First-principles data

BAs in P6$_{3}$/mmc by rev-vdW-DF2 -> bulk modulus B$_{0}$ 60 GPa; vs observed: BAs (zinc blende, F-43m): bulk modulus = 148 GPa
La$_{2}$YAlO$_{6}$ in R$\bar{3}$ by SevenNet-0+D3(BJ) (machine-learned potential) -> cell volume per atom 13.1 Å³ per atom
tetragonal CaO$_{2}$ by PBE+D3(BJ) (remark: without LO-TO splitting) -> top zone-centre optical mode 891 cm^-1
NiAs-type MoN in P6$_{3}$/mmc, +2.25% (0001) biaxial strain by r2SCAN -> density of states within about 0.2 eV of the Fermi energy 0.470 states/eV per atom, average band velocity magnitude at E$_{F}$ 6.891 10⁵ m/s, total energy per atom referenced to zero strain 20.18 meV/atom, average of the two in-plane principal stresses (tension taken as positive) 13.61 GPa
In$_{2}$AlP$_{3}$ in P3m1 by PBEsol (remark: without LO-TO splitting) -> top zone-centre optical mode 426 cm^-1
Zr2GeSiS2 in P-4m2, +1.6% biaxial strain in the (001) plane by PBEsol -> cell volume per atom 17.3 Å³ per atom
SnSi$_{4}$Ge$_{5}$ in I$\bar{4}$m2, -1.2% (001) biaxial strain by HSE06 -> calculated minimum direct energy gap 0.872 eV
Y$_{2}$HfTiO$_{7}$ in Cm, (010)-plane biaxial strain: -3%, cell clamped out of plane by HSE03 -> calculated bandgap energy 5.62 eV